We ran DFT-r2SCAN on K7CuF9 in C2/m, #12 and found that its magnetic moment is 0.0 μB/atom.

When Ir4ZnB3 in Pmmm, #47 is calculated with DFT-PBE, the magnetic moment is 0.0 μB/atom.

When CrOF2 in C2/c, #15 is calculated with r2SCAN+rVV10, the magnetic moment is 0.5 μB/atom.

When Ni2MnTeO6 in R3 is calculated with r2SCAN+U, the magnetic moment is 0.0 μB/atom.

We ran DFT-r2SCAN on KLaMn4P4 in P4/mmm, #123 and found that its magnetic moment is 0.0 μB/atom.

We ran r2SCAN+D4 on LuMoO4(IO3) in P-1 and found that its magnetic moment is 0.0 μB/atom.

We ran DFT-r2SCAN on Sr2CrOsO5 in I4mm, #107 and found that its magnetic moment is 0.0 μB/atom.

We ran DFT-r2SCAN on NaC2N3 in C2, #5 and found that its magnetic moment is 0.0 μB/atom.

We ran r2SCAN+rVV10 on Co3O5 in P-1, #2 and found that its magnetic moment is 0.0 μB/atom.

We ran DFT-r2SCAN on rubidium tetrafluoroaluminate (RbAlF4) in P4/mmm, #123 and found that its magnetic moment is 0.0 μB/atom.

We ran r2SCAN+rVV10 on Tl3BaCl5 in P212121, #19 and found that its magnetic moment is 0.0 μB/atom.

When ZnThSnBr8 in I-4, #82 is calculated with optB86b-vdW, the magnetic moment is 0.0 μB/atom.

When NaHS in P4/nmm is calculated with DFT-PBE, the magnetic moment is 0.0 μB/atom.

When Li2AgTl in F-43m is calculated with DFT-r2SCAN, the magnetic moment is 0.0 μB/atom.

When Sr2MnRuO6 in P4/mcc, #124 is calculated with r2SCAN+U, the magnetic moment is 0.0 μB/atom.

When KBa4PbGe2 in I4/mcm, #140 is calculated with DFT-r2SCAN, the magnetic moment is 0.1 μB/atom.

When Fr3FeCl5 in Cmcm, #63 is calculated with r2SCAN+U+rVV10, the magnetic moment is 0.0 μB/atom.

We ran DFT-r2SCAN on rubidium tetrafluoroborate (RbBF4) in F-43m, #216 and found that its magnetic moment is 0.0 μB/atom.

When CsSrThF7 in Imm2, #44 is calculated with DFT-HSE06, the magnetic moment is 0.0 μB/atom.

When Cs2TlBi in C2/c, #15 is calculated with DFT-PBE, the magnetic moment is 0.0 μB/atom.

We ran DFT-r2SCAN on Cs2Li2PbO4 in C2/m, #12 and found that its magnetic moment is 0.0 μB/atom.

We ran DFT-r2SCAN on Be2(SO4)F2 in I-42d, #122 and found that its magnetic moment is 0.0 μB/atom.

We ran DFT-r2SCAN on Er2Mg3Sb4 in P-3m1 (remark: 4f moments left out) and found that its magnetic moment is 0.0 μB/atom.

When dolomite-type SrSn(BO3)2 in R-3 is calculated with DFT-r2SCAN, the magnetic moment is 0.0 μB/atom.

When Sr2Cu(PO4)2 in C2/m is calculated with DFT-r2SCAN, the magnetic moment is 0.0 μB/atom.

When CoCrO(PO4) in C2/c, #15 is calculated with r2SCANh, the magnetic moment is 0.0 μB/atom.

When Li2SiN2 in I-42d, #122 is calculated with DFT-r2SCAN, the magnetic moment is 0.0 μB/atom.

We ran r2SCAN+rVV10 on NaCaC8 in Cmmm, #65 and found that its magnetic moment is 0.0 μB/atom.

Experiment gives CuRe2O8 (C2/m) a saturation moment per atom of 0.09091 μB (powder, 2 K, VSM M-H curve to 9 T). We ran DFT-r2SCAN on copper(II) perrhenate (CuRe2O8) in C2/m, #12 and found that its magnetic moment is 0.1 μB/atom.

When calcium superoxide (Ca(O2)2) in C2/m, #12 is calculated with DFT-r2SCAN (remark: the magnetic order is undecided), the magnetic moment is 0.4 μB/atom.

We ran DFT-HSE06 on potassium arsenide (K3As) in P6/mmm, #191 and found that its magnetic moment is 0.0 μB/atom.

We ran DFT-r2SCAN on PdBi in I41/a, #88 and found that its magnetic moment is 0.0 μB/atom.